Simulation summary

At the PET-MAD-S 1.6 (machine-learned potential) level, tetragonal BaZrO2Se (P4/mmm, No. 123) shows an average volume per atom of 20 Å^3/atom.
According to MACE-MPA-0+D3(BJ) (machine-learned potential), Cd3S2Se (P3m1) has an average volume per atom of 26 Å^3/atom.
According to PET-OMat-S (machine-learned potential), SnP3 (R-3m) has an average volume per atom of 21 Å^3/atom. When it is measured, the volume is 20.65 Å³/atom (diffraction).
According to PBEsol, PbSiGe2 (R3m) (-3% uniaxial strain along [1-100]) has an average volume per atom of 26 Å^3/atom.
According to PBE, Li6BiAs (P4/mmm) has an average volume per atom of 17 Å^3/atom.
According to PBE, La2FeAlO6 (P4/mmm) has an average volume per atom of 11 Å^3/atom.
At the PBE level, monoclinic HfO2 (P21/c) shows an average volume per atom of 12 Å^3/atom. Measurements on it find a volume of 11.53 Å³/atom (diffraction).
At the r2SCAN level, AgSn (Pm-3m) shows an average volume per atom of 22 Å^3/atom.
According to LDA, HfW2VN2 (P4mm) has an average volume per atom of 12 Å^3/atom.
According to PBEsol, monoclinic MnFe3Ni4 (P2/m, No. 10) (+1.5% biaxial strain in the (001) plane) has an average volume per atom of 11 Å^3/atom.
At the PBE+D3(BJ) level, tetragonal ZnSnO2 (P4mm, No. 99) shows an average volume per atom of 17 Å^3/atom.
At the SCAN level, zinc blende Sn0.5Ge0.5 shows an average volume per atom of 29 Å^3/atom.
At the PBEsol level, cubic W3Al (Pm-3n, No. 223) shows an average volume per atom of 15 Å^3/atom.
At the PET-MAD-S 1.6 (machine-learned potential) level, tetragonal ordered In0.5Al0.5Sb (P-4m2, No. 115) (+1% uniaxial strain along [100]) shows an average volume per atom of 32 Å^3/atom.
According to PBE+D3, trigonal silicon dioxide (P3121, No. 152) (+2.4% biaxial strain in the (0001) plane) has an average volume per atom of 13 Å^3/atom. Experimentally, unstrained SiO2 (P3221) has a volume of 12.56 Å³/atom (diffraction).
At the PBE level, tetragonal CdMnTe2 (P4/mmm, No. 123) (remark: not the ground state) shows an average volume per atom of 27 Å^3/atom.
According to SevenNet-l3i5 (machine-learned potential), tetragonal K2CdHgCl6 (P4/mmm, No. 123) (at 4.5 GPa) has an average volume per atom of 26 Å^3/atom.
At the PBEsol level, SrHfZn2 (P4/mmm) (-2% uniaxial strain along [001]) shows an average volume per atom of 21 Å^3/atom.
According to PBEsol, ZrTiVN (P-6m2) (-2% biaxial strain in the (0001) plane) has an average volume per atom of 14 Å^3/atom.
According to PET-OMat-S (machine-learned potential), AgLiCuS2 (I-4m2) has an average volume per atom of 17 Å^3/atom.
At the Tersoff (force field) level, germanium-III (+1.2% uniaxial strain along [110]) shows an average volume per atom of 22 Å^3/atom. Measurements on unstrained Ge (P43212) find a volume of 20.45 Å³/atom (diffraction).
According to PET-MAD-S 1.6 (machine-learned potential), tetragonal HgCuAs (P4/nmm, No. 129) (at 1.5 GPa) has an average volume per atom of 18 Å^3/atom.
At the PBEsol level, tetragonal Sr2TiSnO6 (P4/mmm, No. 123) (at 9 GPa) shows an average volume per atom of 12 Å^3/atom.
At the AM05 level, monoclinic bismuth antimonide (P2/c, No. 13) (-1% biaxial strain in the (001) plane) shows an average volume per atom of 33 Å^3/atom.